Calculated properties

formula & space group & case & theory & calculated smallest direct gap [eV] & experiment \\
\hline
Sr₂GeSe₄ & Ama2 & -1.5% (001) biaxial strain & r²SCAN & 2.087 & unstrained Sr2GeSe4 (Ama2): band gap 2.0 eV (optical) \\